Calculated properties

B2 CoFe (Pm-3m) was studied in PBE, where its average volume per atom equals 11.5 Å³/atom. Experimentally, it has a volume of 11.66 Å³/atom (diffraction).
Within PBE, a sheet of HfZrSn2Se8 is found to have a density of states within about 0.2 eV of the Fermi energy of 0.213 states/eV per atom.